{"formula": "Co2PCl", "sg": "P-4m2", "xc": "DFT (PBEsol)", "magnetic moment per atom [Bohr magnetons per atom]": 0.5}
{"formula": "trigonal YGe2SbTe5", "sg": "P3m1", "case": "at 2 gigapascals", "xc": "GLLB-SC", "hole effective mass (harmonic mean over directions) [m_0]": 0.108}
{"formula": "trigonal Sn3S4Se2", "sg": "P3m1", "case": "under biaxial strain of +3.6% in the (0001) plane", "xc": "HSE06@PBE", "calculated smallest valence-to-conduction band gap at the same k-point [eV]": 1.155}
{"formula": "monoclinic TaTi2N3", "sg": "Cm", "xc": "MACE-MPA-0 (machine-learned potential)", "V/N [Å3/atom]": 10}
{"formula": "rhombohedral HgNiO2", "sg": "R-3m", "xc": "DFT-LDA", "N(E) within ~0.2 eV of EF [states/eV per atom]": 0.465, "average Fermi velocity [10⁵ m/s]": 3.133}
{"formula": "Pd4Au3Ag2Cd3", "sg": "P-3m1", "xc": "DFT (PBEsol)", "N(E) within ~0.4 eV of EF [states/eV per atom]": 0.329}
{"formula": "hexagonal HgGeNP", "sg": "P-6m2", "xc": "r²SCAN+rVV10", "remark": "doubtful: the k-mesh, or the interpolation on it, may be too coarse", "N(E) within ~0.2 eV of EF [states/eV per atom]": 0.815, "average Fermi velocity [10⁵ m/s]": 3.243}
{"formula": "orthorhombic Na2PtO2", "sg": "Immm", "case": "uniaxial [001] strain of +1.5%, laterally clamped", "xc": "DFT (PBE)", "ΔE vs. the undeformed cell [meV per atom]": 0.910, "uniaxial stress (+ tensile, − compressive) [GPa]": 1.614}
{"formula": "monoclinic VMnP2S6", "sg": "C2", "xc": "DFT (PBE)", "magnetic moment per atom [Bohr magnetons per atom]": 0.2}
{"formula": "cinnabar HgTe", "sg": "P3121", "xc": "r²SCAN+D4", "calculated smallest valence-to-conduction band gap at the same k-point [eV]": 0.925, "experiment": "HgTe (F-43m): band gap = 0 eV (a semimetal, at an unstated temperature)"}
{"formula": "LaLuO3", "sg": "P3m1", "case": "-1.6% uniaxial strain along [0001]", "xc": "DFT (PBE)", "ΔE vs. the undeformed cell [meV per atom]": 1.397, "uniaxial stress (+ tensile, − compressive) [GPa]": -1.729}
{"formula": "rhombohedral CSi3", "sg": "R3", "xc": "PET-OMAD-S (machine-learned potential)", "formation energy from the elements [eV/atom]": 0.2}
{"formula": "trigonal YLuO3", "sg": "P3m1", "case": "under biaxial strain of -3% in the (0001) plane", "xc": "LAK", "V/N [Å3/atom]": 13}
{"formula": "trigonal NbSnS2Se2", "sg": "P3m1", "case": "under biaxial strain of +0.8% in the (0001) plane", "xc": "rev-vdW-DF2", "V/N [Å3/atom]": 23}
{"formula": "hexagonal LuRu5", "sg": "P6/mmm", "xc": "MACE-MPA-0 (machine-learned potential)", "V/N [Å3/atom]": 17}
{"formula": "Hg3Bi2S2Cl8", "sg": "C2/m", "xc": "r²SCAN+rVV10", "V/N [Å3/atom]": 26, "experiment": "volume = 26.40 Å³/atom (293 K, diffraction)"}